| Crystal | Symmetry | Case | lab value | Theory | Remark | Result |
|---|---|---|---|---|---|---|
| Zr8MnNi | C2/m, No. 12 | uniaxial strain ε = -0.75% along [010] | - | PBEsol | - | computed band-gap energy 0.0 eV |
| Pb4Zn4Se7Te | P3m1 | - | - | GW (G0W0@r²SCAN) | - | computed band-gap energy 0.4 eV |
| TlBiF6 | R-3, No. 148 | - | - | TM | - | m_h* (harmonic average over directions) 4.309 m_0 |
| Sc3SiS2 | Immm, No. 71 | -1% equibiaxial strain in (001) | - | PBEsol | - | near-Fermi-level density of states (DOS, window half-width ≈ 0.2 eV) 0.317 states/eV per atom; strain energy per atom 2.273 meV per atom; mean biaxial stress (tension positive) -2.058 GPa |
| BaSr3O3 | Imm2, No. 44 | - | - | HSE06 | - | computed band-gap energy 0.7 eV |
| SrCd2Br6 | C2/m, No. 12 | - | - | GLLB-SC | doubtful | m_h* (harmonic average over directions) 1.595 m_0 |
| Ti2MoSn | P42/mmc | - | - | HSE06 | - | computed band-gap energy 0.0 eV |
| half-Heusler YNiSb | - | - | - | SCAN | - | computed band-gap energy 0.4 eV |
| TiNi6Bi | P4/mmm, No. 123 | - | - | PBEsol+DMFT | - | computed band-gap energy 0.0 eV |
| C2N2S2Se | Pnma, No. 62 | +1.2% equibiaxial strain in (001) | unstrained C2N2S2Se (Pnma): volume = 20.37 Å³/atom (diffraction) | MACE-MPA-0+D3(BJ) (machine-learned potential) | - | V/N 20 Å^3/atom |
| LaNiRhSn2 | P4/nmm | -3% biaxial strain in the (001) plane | - | PBEsol | doubtful | near-Fermi-level density of states (DOS, window half-width ≈ 0.2 eV) 0.532 states/eV per atom |
| Ba2AlSbO6 | Fm-3m, No. 225 | - | - | MACE-MPA-0 (machine-learned potential) | - | polycrystalline P-wave velocity 6.203 km/s; transverse wave speed c_T in a polycrystalline solid 3.523 km/s; Debye temperature (elastic) 493.9 K |
| KFeF6 | R-3 | - | - | PET-OMat-S (machine-learned potential) | - | bulk elastic modulus 18 GPa |
| In4CuO7 | C2/m, No. 12 | at the lattice parameters of Y4CuO7 | - | PBEsol | - | computed band-gap energy 0.0 eV |
| SrPb2Te3 | Immm | - | - | LDA | - | transverse wave speed c_T in a polycrystalline solid 1.839 km/s; Debye temperature (elastic) 188.9 K |
| FeCo | R-3m | on the lattice of FePt | unstrained FeCo (CuZn type, Pm-3m): ordered moment = 3 μB (for Fe, ordered state) | rMS-RPBEl | - | near-Fermi-level density of states (DOS, window half-width ≈ 0.2 eV) 0.949 states/eV per atom; mean Fermi speed 3.079 10⁵ m/s; spin polarization P close to the Fermi level -67.86 %; largest on-site spin moment 3.013 μB |
| MnFeSe2 | P-4m2 | +3% uniaxial strain along [001] | - | TM | - | net magnetic moment μ 0.9 μB/atom |
| ZrMoN2 | R-3m, No. 166 | - | - | MACE-MPA-0 (machine-learned potential) | - | lowest optical phonon frequency at Γ (imaginary shown as negative) -128.4 cm-1 |
| LiAg2TaSe4 | P-42m, No. 111 | - | - | HSE06 | - | formation energy from the elements -0.8 eV/atom |
| Ti6Bi2P | P-62m, No. 189 | - | - | MACE-MPA-0 (machine-learned potential) | - | elastic stiffness constant C44 72.77 GPa; Voigt-Reuss-Hill Poisson ratio ν_VRH 0.285; polycrystalline P-wave velocity 4.999 km/s; transverse wave speed c_T in a polycrystalline solid 2.743 km/s; Debye temperature (elastic) 347.3 K |
| Al4NAs3 | Amm2, No. 38 | pressurized to 4 GPa | - | PET-MAD-S 1.6 (machine-learned potential) | - | V/N 18 Å^3/atom |
| H6SeSBr2 | R3m, No. 160 | +1% (0001) biaxial strain, out-of-plane dimension fixed | - | r²SCAN+D3(BJ) | doubtful: it relaxed to a cell whose proportions differ from the given one's by over 8% | m_h* (harmonic average over directions) 0.869 m_0; strain energy per atom 0.368 meV per atom; mean biaxial stress (tension positive) 0.537 GPa |
| HfTaSnS6 | P3m1, No. 156 | - | - | r²SCAN+D3(BJ) | - | near-Fermi-level density of states (DOS, window half-width ≈ 0.2 eV) 0.251 states/eV per atom |
| Fe2Pt5Ni3 | C2/m, No. 12 | - | - | r2SCAN | doubtful: it includes the strain energy of another functional's geometry | formation energy from the elements -0.2 eV/atom |
| FeSi2 | Cmce, No. 64 | - | band gap = 0.83 eV (β, single crystal, indirect, p-type, extrapolated to 0 K, exciton binding energy of 12.6 meV assumed, optical absorption) | PBEsol+DMFT | - | computed band-gap energy 0.6 eV |
| Ta6O | C2/m, No. 12 | - | - | PBEsol | - | computed band-gap energy 0.0 eV |
| Al3B4N7 | R3m, No. 160 | - | - | r2SCAN | - | electron effective mass m* 0.42 m_0 |
| TiNi2Ga | P4/mmm, No. 123 | -1.6% equibiaxial strain in (001) | - | PBEsol | - | near-Fermi-level density of states (DOS, window half-width ≈ 0.2 eV) 0.809 states/eV per atom; mean Fermi speed 2.994 10⁵ m/s; strain energy per atom 4.598 meV per atom; mean biaxial stress (tension positive) -3.190 GPa |
| Mg2SnO4 | C2/m | - | - | MACE-MPA-0 (machine-learned potential) | - | V/N 12 Å^3/atom |
| Pb3As2O8 | C2/m, No. 12 | - | Pb3As2O8 (phase not stated): formation enthalpy = -1780.2 kJ/mol (single crystal, 298.15 K) | MACE-MPA-0 (machine-learned potential) | doubtful: it includes the strain energy of another functional's geometry | formation energy from the elements -1.4 eV/atom |
| Fe13Ni | Amm2, No. 38 | - | - | PET-OMat-S (machine-learned potential) | - | lowest optical phonon frequency at Γ (imaginary shown as negative) 70.85 cm-1 |
| K5AgO2Te | P4/mmm, No. 123 | - | - | HSE06 | - | Debye temperature (elastic) 208.2 K |